Task: estimate the PBE result for tetragonal KIF3 (P42/mmc).
Answer: formation energy -1.88 eV atom⁻¹

Task: estimate the HSE06 result for ferroelectric lithium tantalate (R3c).
Answer: calculated energy gap 5.43 eV
When it is measured, the band gap is 4.7 eV.

Q: What does r2SCAN give for MnTcO4 (Pnc2)?
A: The highest magnetic moment on any atom is 2.42 μB, the μ_0M_s is 0.00 T and the energy of the lowest non-ferromagnetic order relative to the ferromagnetic state is -94 meV per magnetic atom.

Task: estimate the r2SCAN result for tetragonal ScZnSi (I-4m2) (nonmagnetic calculation).
Answer: formation energy -0.50 eV atom⁻¹

Task: estimate the r²SCAN+D4 result for (N3S4)(Br3) (P21/m).
Answer: calculated lowest direct bandgap 1.20 eV

Task: estimate the r²SCAN+rVV10 result for rhombohedral Pt3Au (R-3m).
Answer: volumetric mass density 20.83 g/cc, energy relative to the most stable decomposition products 30 meV/atom, cohesive energy (E_coh) 5.52 eV atom⁻¹ and density of states at the Fermi level 1.24 per eV per atom

Q: What does LDA give for monoclinic CaAl2O4 (monocalcium aluminate) (P21/m) (compare: mixture)?
A: The LDA equilibrium volume is 9.99 A^3/atom and the E_f (LDA) is -3.437 eV atom⁻¹.
Measurements on CaAl2O4 (P21/c) find a volume of 12.73 Å³/atom (diffraction). Measurements on CaAl2O4 (orthorhombic) find a formation enthalpy of -3.444 eV/atom.

Q: What does PBE give for tetragonal Nb5Cu4Si4 (I4/m)?
A: The volume per atom is 14.6 A^3/atom.
Experiment gives it a volume of 14.38 Å³/atom (diffraction).